First-principles data

ordered CdS$_{0.4}$Se$_{0.6}$ (I4/mmm, No. 139); PET-MAD-S 1.6 (machine-learned potential); ΔH$_f$ -0.69 eV/atom
B2Al4P3Sb3 (P-4m2); DFT (r2SCAN); ΔH$_f$ -0.07 eV/atom
SrMg4Ge3 (P4/mmm); DFT (r2SCAN); ΔH$_f$ -0.46 eV/atom
Na$_2$InBO$_4$ (I$\bar{4}$, No. 82); SevenNet-l3i5 (machine-learned potential); ΔH$_f$ -1.83 eV/atom
TiPtNiZn (I$\bar{4}$m2, No. 119); DFT (r2SCAN); ΔH$_f$ -0.68 eV/atom
BaCu$_6$As$_2$ (P4/mmm, No. 123); mBEEF (remark: doubtful: it includes the strain energy of another functional's geometry); ΔH$_f$ -0.34 eV/atom
discandium carbide (P$\bar{3}$m1, No. 164); DFT (r2SCAN); ΔH$_f$ -0.58 eV/atom
Hg2Cd2S3Se (P4/mmm); BEEF-vdW (remark: doubtful: it includes the strain energy of another functional's geometry); ΔH$_f$ -0.21 eV/atom
Na$_2$Nb$_2$Se$_3$O (P3m1, No. 156); hybrid DFT (HSE06); ΔH$_f$ -1.30 eV/atom
BaCa$_2$MgSi$_2$O$_8$ (P$\bar{3}$m1, No. 164); WC (remark: doubtful: it includes the strain energy of another functional's geometry); ΔH$_f$ -3.02 eV/atom
NbW$_2$S$_5$Se (P3m1, No. 156); r2SCAN+rVV10; ΔH$_f$ -0.79 eV/atom
V$_7$Ru (Im$\bar{3}$m, No. 229); DFT (PBEsol); ΔH$_f$ -0.17 eV/atom
Nb$_5$CoSi$_2$ (P$\bar{4}$m2, No. 115); LAK (remark: doubtful: it includes the strain energy of another functional's geometry); ΔH$_f$ -0.21 eV/atom
Hf$_2$ZrGeO$_8$ (C2/m, No. 12); SevenNet-l3i5 (machine-learned potential); ΔH$_f$ -2.95 eV/atom
HfIrGa5 (P4/mmm); hybrid DFT (HSE06); ΔH$_f$ -0.49 eV/atom
AuNCO (R$\bar{3}$, No. 148); OFR2 (remark: doubtful: it includes the strain energy of another functional's geometry); ΔH$_f$ 0.41 eV/atom
LaIrSi$_2$ (Cmcm, No. 63); DFT (PBEsol); ΔH$_f$ -0.98 eV/atom
Sc$_2$S$_2$Te (Immm, No. 71); hybrid DFT (HSE06); ΔH$_f$ -1.92 eV/atom
NbV$_2$Ge$_2$Si$_4$ (Fmm2, No. 42); DFT (r2SCAN); ΔH$_f$ -0.26 eV/atom
Sc3ZrIr2Rh2 (P4mm); PET-OMAD-S (machine-learned potential); ΔH$_f$ -0.96 eV/atom
LuInSn2 (P4/nmm); PET-OMAD-S (machine-learned potential); ΔH$_f$ -0.44 eV/atom
HfZr$_2$S$_2$Se$_4$ (P3m1, No. 156); rev-vdW-DF2; ΔH$_f$ -1.48 eV/atom
HfTa2C (Cmmm); DFT (r2SCAN); ΔH$_f$ -0.52 eV/atom
CuAl$_2$SbSe$_2$ (I$\bar{4}$m2, No. 119); PET-MAD-S 1.6 (machine-learned potential); ΔH$_f$ -0.53 eV/atom
Co$_3$Pb (Cmcm, No. 63); WC (remark: doubtful: it includes the strain energy of another functional's geometry); ΔH$_f$ 0.37 eV/atom
RuRh$_3$Al$_4$ (P4/mmm, No. 123); hybrid DFT (HSE06); ΔH$_f$ -1.30 eV/atom
CdSc$_2$HfO$_6$ (P$\bar{6}$m2, No. 187); SevenNet-l3i5 (machine-learned potential); ΔH$_f$ -2.72 eV/atom
Zr2ZnO (Cmcm); hybrid DFT (HSE06); ΔH$_f$ -1.40 eV/atom
Ta$_4$VTi$_5$ (P4/mmm, No. 123); BEEF-vdW (remark: doubtful: it includes the strain energy of another functional's geometry); ΔH$_f$ 0.12 eV/atom
TeBiCl (P3m1, No. 156); rev-vdW-DF2; ΔH$_f$ -0.65 eV/atom; vs lab value: TeBiCl (P63mc): formation enthalpy = -165.2 kJ/mol (298 K, from decomposition vapour pressure data)
half-Heusler TiNiPb (F$\bar{4}$3m, No. 216); DFT (PBEsol); ΔH$_f$ -0.27 eV/atom
HfSnS$_2$Se$_2$ (P2/m, No. 10); SevenNet-0 (machine-learned potential) (remark: doubtful: it includes the strain energy of another functional's geometry); ΔH$_f$ -0.92 eV/atom